## Pd2AuSn [Pmmm], on the lattice of Pd2CuSn
DFT-PBEsol results
optical reflectivity at a wavelength of 589 nm: 59.07 %
refractive index at a wavelength of 589 nm: 2.896
Im(ñ) at 589 nm: 3.623
refractive index at a wavelength of 193 nm: 1.695
Im(ñ) at 193 nm: 1.804

## Ba2AlSiP [P21/m]
DFT-r2SCAN results
ΔEf: -0.76 eV atom⁻¹

## GaAl2P3 [Cc, #9], +2% uniaxial deformation along [100], cell otherwise fixed
DFT-HSE06 results
effective mass of electrons: 0.33 mₑ

## LiBaCa3B3N6 [R-3m]
DFT-HSE06 results
calculated energy gap: 3.92 eV

## Sc4Ag2MgAl [R-3m, #166]
DFT-r2SCAN results
average volume per atom: 20.7 Å3/atom

## Ta2IrNi8 [C2/m, #12], (001) biaxial strain, ε = +1.5%
PET-OMat-S (machine-learned potential) results
average volume per atom: 12.5 Å3/atom

## Zr2VAl3 [R-3m, #166], collinear AFM, moments changing sign from one (10-11) plane to the next
DFT-HSE06 results
remark: doubtful: it includes the strain energy of another functional's geometry
ΔE with respect to the FM-initialized state: -57.15 meV per V atom

## Ge6Se5Te [C2/m, #12], (010) biaxial strain, ε = -1%
MACE-MPA-0 (machine-learned potential) results
average volume per atom: 23.5 Å3/atom

## alpha-Zn3P2, (001) biaxial strain, ε = -3%
revPBE0 results
calculated Eg (direct): 1.692 eV
measured: unstrained Zn3P2 (P42/nmc): band gap = 1.5 eV (300 K, direct)

## Y4CGa2 [I4/mmm]
mBEEF results
calculated energy gap: 0.00 eV

## Ag2AlGaO4 [P2/m, #10]
optB86b-vdW results
ΔEf: -1.79 eV atom⁻¹

## Cr2Se2ClI [Pmm2, #25], (001) biaxial strain, ε = +2%
DFT-HSE06 results
calculated energy gap: 0.99 eV

## ErZrBi [P4/nmm, #129], at p = 1.5 GPa
DFT-PBEsol results
volumetric strain: -2.220 %

## Zr2TiS6 [P-31m, #162]
DFT-r2SCAN results
calculated energy gap: 0.79 eV

## CsH [Pm-3m, #221], (111) biaxial strain, ε = +3%
PET-OMAD-S (machine-learned potential) results
E_strained − E_unstrained: 3.203 meV atom⁻¹
mean in-plane stress (negative in compression): 0.637 GPa

## AsTe2 [P-3m1, #164]
HSE12s results
calculated energy gap: 0.00 eV

## TiSn3S8 [P3m1, #156], uniaxial strain ε = -1% along [1-100]
r2SCAN+D3(BJ) results
average volume per atom: 22.0 Å3/atom

## ZrV2Ti3Ge2Si [Amm2]
MACE-MPA-0 (machine-learned potential) results
ΔEf: -0.52 eV atom⁻¹

## Ge2SeTe [Pmn21, #31]
DFT (LDA) results
remark: doubtful: it includes the strain energy of another functional's geometry
ΔEf: -0.09 eV atom⁻¹

## In3Al2P5 [C2/m, #12], (001) biaxial strain, ε = +1.2%
PET-OMat-S (machine-learned potential) results
E_strained − E_unstrained: 2.513 meV atom⁻¹
mean in-plane stress (negative in compression): 1.745 GPa

## stibnite Sb2S3 [Pnma, #62], (100) biaxial strain, ε = -1.5%
MACE-MPA-0+D3(BJ) (machine-learned potential) results
average volume per atom: 23.6 Å3/atom
measured: unstrained Sb2S3 (Pnma): volume = 24.30 Å³/atom (diffraction)

## Pb2HgS3 [I4/mmm]
DFT (LDA) results
density of electronic states g(E) within roughly 0.2 eV on either side of the Fermi level: 0.142 states/eV per atom

## Sc4Al3N7 [R3m, #160]
PET-OMAD-S (machine-learned potential) results
B0: 222 GPa

## BaCu2O4 [I41/a, #88]
MACE-MPA-0 (machine-learned potential) results
average volume per atom: 13.9 Å3/atom

## CdZn7S8 [P3m1, #156]
r2SCAN-L results
remark: doubtful: it includes the strain energy of another functional's geometry
ΔEf: -0.91 eV atom⁻¹

## Lu3O [P63/mcm, #193]
SevenNet-0 (machine-learned potential) results
remark: without LO-TO splitting
top zone-centre optical mode: 478 cm⁻¹

## Mn3Ga [P63/mmc, #194]
DFT-HSE06 results
density of electronic states g(E) within roughly 0.2 eV on either side of the Fermi level: 0.396 states/eV per atom
DOS spin polarization near EF: -46.64 %
max. atomic spin moment ms: 3.321 Bohr magnetons
measured: Mn3Ga (I4/mmm): ordered moment = 3 μB (powder, for Mn, neutron diffraction)

## La2CoIn8 [P4/mmm, #123]
DFT-r2SCAN results
average volume per atom: 24.8 Å3/atom

## CaLaAlSn [Amm2, #38], cell parameters taken from CaLaGaSn
DFT-PBEsol results
density of electronic states g(E) within roughly 0.2 eV on either side of the Fermi level: 0.588 states/eV per atom
average Fermi velocity: 2.982 10⁵ m/s
G_Hill: 28.59 GPa
isotropic Young's modulus in the Voigt–Reuss–Hill (VRH) scheme: 73.24 GPa
Voigt-Reuss-Hill Poisson ratio ν_VRH: 0.281
isotropic aggregate VP: 4.444 km s⁻¹

## SrBaBi [I4/mmm, #139]
optB88-vdW results
remark: doubtful: it includes the strain energy of another functional's geometry
ΔEf: -0.84 eV atom⁻¹

## Cr2GaC MAX phase [P63/mmc, #194]
DFT-PBEsol results
B0: 203 GPa
measured: bulk modulus = 188 GPa (powder, synchrotron XRD in a diamond anvil cell to 50 GPa)

## Cu2Ag [I4/mmm, #139], cell parameters taken from Pd2Ag
DFT-PBEsol results
elastic tensor component C13: 44.30 GPa
elastic tensor component C33: 71.82 GPa
elastic tensor component C44: 28.81 GPa
Voigt-Reuss-Hill Poisson ratio ν_VRH: 0.319
isotropic aggregate VP: 3.321 km s⁻¹
polycrystalline shear wave velocity: 1.713 km s⁻¹